r2SCAN run on Hf4N [Pm-3m], ε_[001] = -0.75%, uniaxial finished: calculated energy band gap = 0.0 eV
AK13 run on In4AlSb5 [I-4] finished: conduction-band effective mass = 0.05 m0
HSE06 run on Mg2AsH [R-3m] (remark: doubtful: the cell is unstable against strain in DFT) finished: elastic constant C11 = 85.80 GPa, elastic constant C12 = 62.85 GPa, elastic constant C13 = 55.86 GPa, elastic constant C33 = 66.47 GPa, elastic constant C44 = 69.72 GPa
WC run on VSe [P63/mmc], -2% uniaxial strain along [0001] (remark: not the ground state) finished: net magnetic moment μ = 1.3 μB per atom
MACE-MPA-0 (machine-learned potential) run on BaIrSnO6 [P312] (remark: not the ground state) finished: Hill shear modulus = 26.69 GPa, VRH Young's modulus = 71.71 GPa, elastic constant C11 = 146.9 GPa, elastic constant C12 = 88.64 GPa, elastic constant C13 = 44.20 GPa, elastic constant C33 = 86.72 GPa
DD-r2SCANH run on alpha-caesium antimony chloride [P-3m1] finished: calculated smallest direct gap = 4.215 eV; vs experiment: Cs3Sb2Cl9 (orthorhombic beta phase, Pnma): optical gap = 2.86 eV (UV-vis absorption)
LDA run on LaScP2 [P4/mmm], using the LaYP2 cell parameters finished: electronic DOS in a window of about ±0.2 eV centered on the Fermi energy = 0.128 states/eV per atom
HSE06 run on WPt2Ni [I4/mmm] (remark: without LO-TO splitting) finished: highest Γ-point phonon frequency = 223 cm⁻¹